Simulation summary

formula, space group, system, method, E_f [eV per atom], measured
orthorhombic SbSeI, "Pnma, orthorhombic", -, r2SCAN+rVV10, -0.37, formation enthalpy = -22.3 kcal/mol (vapour pressure measurement)
monoclinic In₂SnBi₂, "C2/m, monoclinic", spin-paired calculation, r2SCAN+rVV10, 0.06, -
Ni5SnAs, P4/mmm, -, r²SCAN, -0.19, -
tetragonal ScAu₂, "I4/mmm, tetragonal", -, r²SCAN, -0.87, "formation enthalpy = -250.2 kJ/mol, or -0.8644 eV/atom (high-temperature direct synthesis calorimetry)"
hexagonal YV₆Sn₄Sb₂, "P6/mmm, hexagonal", spin-paired calculation, r²SCAN, -0.26, -
monoclinic SrZrSi₂O₇, "P2₁/c, monoclinic", -, r²SCAN, -3.35, -
ZrPt2Cu, P4/mmm, -, r²SCAN, -0.74, -
tetragonal GeSiO₄, "I-4, tetragonal", -, r²SCAN, -2.36, -
monoclinic BaCaVO(PO₄)₂, "P2₁/c, monoclinic", -, r2SCAN+U, -2.99, -
BiGeTe3, R-3, -, r2SCAN+rVV10, -0.19, -
CoNi3, P63/mmc, -, r²SCAN, 0.02, -
cubic InBi, "Pm-3m, cubic", -, r²SCAN, 0.11, -
tetragonal Fe₂Pt, "I4₁/amd, tetragonal", -, r²SCAN, -0.22, -
Ba2AlH7, C2/c, -, r2SCAN+rVV10, -0.55, -
Mg2ScSbO6, R3, -, HSE, -2.59, -
scheelite-type CaMoO₄, "I4₁/a, tetragonal", -, r²SCAN, -2.75, "formation enthalpy = -369.5 kcal/mol, or -2.671 eV/atom (298 K)"
triclinic Hf₃SnO₈, "P1, triclinic", -, r²SCAN, -3.29, -
hexagonal ScNi₃Si₂, "P6/mmm, hexagonal", -, r²SCAN, -0.71, -
oxide argyrodite Li₆O(PO₄)Br, -, -, r²SCAN, -2.32, -
monoclinic Ca₄AsCl₅, "C2/m, monoclinic", -, r²SCAN, -2.43, -
hexagonal BaCoSiO₄, "P6₃, hexagonal", -, HSE06+D3, -2.70, -
trigonal VFe₄Co, "P3m1, trigonal", -, r²SCAN, -0.13, -
tetragonal Ba₂HCl₂F, "P4/nmm, tetragonal", -, r²SCAN, -2.75, -
monoclinic ZnCo₂O₅, "C2/m, monoclinic", -, GGA-PBEsol, -1.01, -